DFT results

compound  space group  theory  result  experiment
covellite CuS  -  GGA-PBE  net magnetic moment μ 0.00 μB per atom  -
CoIr$_{2}$Zn  P-6m2, no. 187  GGA-PBEsol  maximum atomic magnetic moment μ$_{max}$ 1.70 μB; J$_{s}$ 0.00 T; absolute value of the spin polarization at E$_{F}$ 0.0 %; magnetic energy difference ΔE = E$_{other}$ − E$_{FM}$ (lowest-energy other order) -40 meV per magnetic atom  -
Cu3ScS3  P-31m  r²SCAN  formation enthalpy -0.94 eV/atom  -
Cs2AgAuCl6  P-1  HISS  calculated bandgap energy E$_{g}$ from HISS 2.55 eV; calculated HISS minimum direct gap minus fundamental gap 0.03 eV  -
Fe$_{7}$As  I4/mmm, no. 139  r²SCAN  net magnetic moment μ 2.33 μB per atom  -
Hf$_{6}$Ti$_{7}$B$_{16}$  Imm2, no. 44  PBEsol, quasi-harmonic to first order  mean linear thermal expansivity at 300 K calculated with the PBEsol functional 5.7 ppm/K; mean linear CTE (300–1000 K, PBEsol) 7.2 ppm/K; mode-averaged Grüneisen parameter at 300 K calculated with the PBEsol functional 1.32  -
LiCr4O2N3  R-3m  r²SCAN  atomic volume 8.8 A^3/atom  -
NbO(PO$_{4}$)  C2, no. 5  r2SCAN+rVV10  atomic volume 11.8 A^3/atom  NbO(PO4) (P4/n): volume = 11.97 Å³/atom (298 K, diffraction)
YNiBN  P4/nmm, no. 129  GGA-PBE  shear modulus 102 GPa; modulus of elasticity 258 GPa  -
Sr$_{2}$CrOsO$_{6}$  R-3, no. 148  r2SCAN+U  formation enthalpy -2.48 eV/atom  -
Ta$_{2}$VPt  Ama2, no. 40  GGA-PBE  formation enthalpy -0.40 eV/atom  -
MgO$_{4}$H$_{2}$  P-1, no. 2  r²SCAN  atomic volume 8.5 A^3/atom  -